Simulation summary

We ran r2SCAN meta-GGA on triclinic Ga₁₁P₂₅Sn₇Zn₇ [P1] and found that its calculated band gap is 1.5 eV.
We ran r2SCAN meta-GGA on rhombohedral NaRbTe₄Y₂ [R-3m] and found that its calculated band gap is 1.6 eV.
We ran DFT (PBE) on trigonal CrMgO₄ [P3₁21] and found that its calculated band gap is 2.8 eV.
When orthorhombic GaLaOS₂ [Pbcm] is calculated with HSE06 hybrid DFT, the calculated band gap is 3.0 eV. In experiments on it, the band gap is 3.0 eV (diffuse reflectance).
When orthorhombic Ag₂SnTe₄Tl₂ [Fmm2] is calculated with HSE06 hybrid DFT, the calculated band gap is 1.1 eV.
When monoclinic AuBr₂RhTe [P2₁/m] is calculated with HSE06 hybrid DFT, the calculated band gap is 1.7 eV.
When epsilon-Ag₂O₁₁V₄ is calculated with HSE06 hybrid DFT, the calculated band gap is 2.4 eV. Experimentally, Ag2O11V4 (C2/m) has a band gap of 2.0 eV (nanostructure, diffuse reflectance).
We ran HSE06 hybrid DFT on monoclinic AlGa₂Te₃ [C2/m] and found that its calculated band gap is 1.9 eV.
We ran HSE06 hybrid DFT on tetragonal AuCsKSn [I-42m] and found that its calculated band gap is 1.0 eV.
We ran r2SCAN+U on tetragonal Cr₂CsF₆ [I4₁/amd] and found that its calculated band gap is 0.0 eV.
When hexagonal NaPSr [P-62m] is calculated with r2SCAN meta-GGA, the calculated band gap is 1.8 eV.
We ran HSE06 hybrid DFT on triclinic Al₃H₁₂O₁₂V [P1] and found that its calculated band gap is 3.4 eV.
We ran r2SCAN meta-GGA on CeFe4As12 [Im-3] (no spin) and found that its calculated band gap is 0.3 eV. Experimentally, CeFe4As12 (filled skutterudite, Im-3) has a band gap of 0.01 eV (polycrystal, resistivity).
When Ca2GeSiN4 [I-4] is calculated with r2SCAN meta-GGA, the calculated band gap is 4.3 eV.
When triclinic Cl₃Zr [P-1] is calculated with r2SCAN+rVV10, the calculated band gap is 0.7 eV.
We ran HSEsol on tetragonal Ag₂BaTe₂ [I4/mmm] and found that its calculated band gap is 1.3 eV.
When rhombohedral CoF₆Mn [R-3] is calculated with HSE06 hybrid DFT, the calculated band gap is 2.6 eV.
When TlI [Cmcm] is calculated with HSE06 hybrid DFT, the calculated band gap is 2.6 eV. Experimentally, TlI (Cmcm) has a band gap of 2.79 eV.
We ran HSE06 hybrid DFT on orthorhombic Ca₃H₂Si [Cmcm] and found that its calculated band gap is 0.8 eV.
We ran r2SCAN meta-GGA on tetragonal FePTa₄ [P4/nbm] and found that its calculated band gap is 0.0 eV.
We ran HSE06 hybrid DFT on Tl2Pb2S3 [C2/c] and found that its calculated band gap is 1.4 eV.
When trigonal Al₅BC₃Mo [P3m1] (ISPIN = 1) is calculated with r2SCAN meta-GGA, the calculated band gap is 0.0 eV.
When tetragonal AlGaNa₂Te₄ [I-42m] is calculated with HSE06 hybrid DFT, the calculated band gap is 1.4 eV.
We ran HSE06 hybrid DFT on monoclinic AsBeNaO₄ [Cc] and found that its calculated band gap is 6.2 eV.
When orthorhombic Bi₂O₆TiZn [Pmm2] is calculated with HSE06+D3, the calculated band gap is 2.9 eV.
We ran HSE06 hybrid DFT on triclinic IO₅Sc [P-1] and found that its calculated band gap is 3.6 eV.
When Pb3S2I2 [C2/m] is calculated with rev-vdW-DF2, the calculated band gap is 1.4 eV.
When orthorhombic LaMnNi₄ [Cccm] is calculated with r2SCAN meta-GGA, the calculated band gap is 0.0 eV.
We ran HSE06 hybrid DFT on tetragonal Ir₅P₅Ta₄ [I-4] and found that its calculated band gap is 1.6 eV.
When monoclinic perovskite BiMnO₃ [C2/c] is calculated with HSE06 hybrid DFT, the calculated band gap is 1.4 eV. Experimentally, it has a band gap of 0.9 eV (monoclinic distorted perovskite, powder, soft X-ray emission and absorption).
We ran evGW0 on K2CdZnP2 [Ibam] and found that its calculated band gap is 1.6 eV.
When antifluorite Mg₂Si is calculated with DD-RSH-CAM, the calculated band gap is 0.5 eV. In the lab, it shows a band gap of 0.77 eV (cubic).